According to WC, hexagonal La2O3 (space group P-3m1) (remark: doubtful) has a hole effective mass mh* harmonically averaged over directions of 1.676 mₑ. At the revPBE level, a sheet of WMo3S12 shows a D(E) averaged from about 0.2 eV below to about 0.2 eV above EF of 0.350 states/eV per atom. According to DFT (r2SCAN), CsKMnF4 (space group I4mm) (on the lattice of RbKMnF4) has a maximum local spin moment of 4.605 Bohr magnetons. According to DFT (PBE), a two-dimensional (2D) nanosheet of MoReS4 has a work function of 4.46 eV. In the lab, WN (P-6m2) shows a volume of 10.23 Å³/atom (diffraction). At the MACE-MPA-0 (machine-learned potential) level, WN (space group Fm-3m) shows a volume per atom of 10.6 A^3/atom. According to DFT (PBE), MgZrO3 (space group Cm) (-2.4% biaxial strain in the (001) plane) has an E_strain of 12.66 meV/atom and a mean in-plane stress (negative in compression) of -6.755 GPa. At the DFT (PBEsol) level, AgInAsCl (space group P3m1) (+1% biaxial strain in the (0001) plane) shows a volume per atom of 27.6 A^3/atom. According to PET-MAD-S 1.6 (machine-learned potential), Sc3Ga2AlN6 (space group P3m1) has an elastic constant C44 of 58.47 GPa, a Poisson's ratio (Hill) of 0.324, a longitudinal sound velocity vl (polycrystalline) of 7.682 km s⁻¹, a transverse sound velocity vt of the polycrystalline aggregate of 3.923 km s⁻¹ and a Debye temperature from elastic wave velocities of 560.9 K.